At the HSE06 hybrid DFT level, RbI (R3m) shows an electron band mass of 0.35 m₀. In experiments on RbI (phase not stated), the electron mass is 0.72 m_e (polaron mass, at 5 K or lower, cyclotron resonance).

At the BEEF-vdW level, Hg2Mg4SeTe5 (P3m1) shows an E_form of -0.65 eV atom⁻¹.

According to vdW-DF-C09, Cd2MgZn3S6 (Pm) has a hole effective mass mh* harmonically averaged over directions of 0.479 m₀.

At the DFT-LDA level, Ba2CuO2Cl2 (I4/mmm) shows an average volume per atom of 18.7 Å3/atom.

According to r2SCAN meta-GGA, Co4SiGe (Pmc2_1) (remark: doubtful) has an average volume per atom of 10.9 Å3/atom.

At the PET-OMAD-S (machine-learned potential) level, HgBe2Te3 (Imm2) (remark: without LO-TO splitting) shows an ω_max(Γ) of 462 cm-1.

According to SevenNet-l3i5 (machine-learned potential), Sb4SeTe5 (Imm2) has an average volume per atom of 31.5 Å3/atom.

At the r²SCAN+D3(BJ) level, C26H10N4Se4 (P-1) shows an E_form of 0.19 eV atom⁻¹.

According to MACE-MPA-0 (machine-learned potential), RhSn2 (I4/mcm) has an average volume per atom of 20.1 Å3/atom. As measured, it has a volume of 19.37 Å³/atom (diffraction).

According to rVV10, InSbTe2 (R3m) has a density of electronic states g(E) within roughly 0.2 eV on either side of the Fermi level of 0.041 states/eV per atom.

According to r2SCAN meta-GGA, TlSe-type TlInTe2 (-1% biaxial strain in the (100) plane) has a c of 7.208 Å, a calculated density of 7.070 g/cm3, a nearest-neighbor distance averaged over all atoms of 3.022 Å, a shortest center-to-vertex distance in the Te coordination polyhedron of 2.828 Å, a maximum distance from Te to its first-shell neighbors of 2.828 Å and a strain along the (100) plane normal of 0.873 %. In experiments on unstrained TlInTe2 (tetragonal TlSe-type (B37), I4/mcm), a = 8.48, c = 7.189 Å (powder, X-ray diffraction).

According to r2SCAN meta-GGA, Zr3Pd2NiAl3 (P-62m) (+1% uniaxial strain along [11-20]) has an a of 7.100 Å, a c of 3.513 Å, a calculated density of 6.746 g/cm3, a nearest-neighbor distance averaged over all atoms of 2.637 Å, a shortest center-to-vertex distance in the Ni coordination polyhedron of 2.462 Å and a maximum distance from Ni to its first-shell neighbors of 2.469 Å.

At the DFT (PBEsol) level, La2Pd4CuGa3 (P-4m2) shows an a of 4.254 Å, a c of 10.37 Å, a calculated density of 8.635 g/cm3 and a nearest-neighbor distance averaged over all atoms of 2.644 Å.

At the MS2 level, RuAgCu2 (P2/m) shows a density of electronic states g(E) within roughly 0.2 eV on either side of the Fermi level of 0.428 states/eV per atom and an avg. Fermi velocity vF of 4.985 10⁵ m/s.

At the MACE-MPA-0 (machine-learned potential) level, Ba2SrRuS6 (I4/m) shows an average volume per atom of 25.7 Å3/atom.

At the HSE06 hybrid DFT level, AuSbO2 (R-3m) (-1% biaxial strain in the (0001) plane) shows a theoretical direct gap Eg,dir of 2.529 eV.

According to SevenNet-0 (machine-learned potential), Au6InSb (I4/mmm) has a C11 of 85.66 GPa, a C12 of 77.48 GPa, a C13 of 81.72 GPa, a C33 of 185.2 GPa and a C44 of -12.86 GPa.

At the r2SCAN meta-GGA level, InAl7N2P6 (Pmm2) (+2.4% uniaxial strain along [010], other dimensions held) shows a strain energy per atom of 6.265 meV/atom and a uniaxial tensile stress (negative in compression) of 4.606 GPa.

At the HSE12s level, Mo2CrPtN (P4/mmm) (remark: doubtful) shows a magnetic moment of 0.14 μB/atom.

At the TPSS level, Nb4HgAlC2 (P-6m2) shows a density of electronic states g(E) within roughly 0.2 eV on either side of the Fermi level of 0.396 states/eV per atom.

At the DFT (PBEsol) level, Au8Bi2Sb (C2/m) shows an average volume per atom of 20.6 Å3/atom.

According to DFT (PBEsol), La4Cu4O4SSe3 (P4mm) (+0.8% uniaxial strain along [110]) has a hole effective mass mh* harmonically averaged over directions of 0.587 m₀, a strain energy per atom of 0.450 meV/atom and a uniaxial tensile stress (negative in compression) of 1.112 GPa.

At the r2SCAN meta-GGA level, Pt3CuZn4 (Cmcm) shows a density of electronic states g(E) within roughly 0.4 eV on either side of the Fermi level of 0.246 states/eV per atom.

According to PET-OMat-S (machine-learned potential), Ru7IrNi2 (P3m1) has an E_form of 0.06 eV atom⁻¹.